Simulation summary

Crystal & Symmetry & System & Functional & Remark & Result & lab value \\
\hline
Y$_3$TlZnP$_4$ & No. 215 & - & PET-OMAD-S (machine-learned potential) & - & E$_f$ -0.76 eV/atom & - \\
BaSr$_4$ & No. 166 & - & rev-vdW-DF2 & - & density of states within about 0.2 eV of the Fermi energy 1.211 states/eV per atom & - \\
Fe$_2$Co$_4$PbSi & No. 166 & +0.5% isotropic strain within the (0001) plane & RPBE & - & density of states within about 0.2 eV of the Fermi energy 0.656 states/eV per atom; spin polarization ratio near the Fermi energy -32.71 %; largest on-site spin moment 2.776 μ_B & - \\
SnSSe & - & 2D sheet, in-plane uniaxial ε = +0.75%, ⊥ shortest lattice translation & PBE & doubtful & electron affinity (EA) 5.46 eV & - \\
NaBiS$_2$ & No. 166 & - & HSE06@PBE & - & calculated minimum direct energy gap 2.224 eV & NaBiS2 (alloy, Fm-3m): band gap 1.4 eV (nanostructure, optical absorption) \\
SiC & No. 51 & - & r2SCAN+D4 & - & volume per atom 10.5 Å³ per atom & SiC (24-layer polytype, R3m): volume 10.37 Å³/atom (diffraction) \\
In$_2$GaAl$_2$P$_5$ & No. 8 & - & PET-OMAD-S (machine-learned potential) & without LO-TO splitting & ω$_{max}$(Γ) 426 cm⁻¹ & - \\
PdNiGeSi & No. 6 & +1.6% uniaxial deformation along [100] & PBEsol & - & lattice parameter a 5.547 Å; length of lattice vector b 3.354 Å; lattice parameter c 5.939 Å; ρ 7.992 g/cm³; mean nearest-neighbour (NN) spacing 2.358 Å; minimum first-shell distance around Ge 2.391 Å & - \\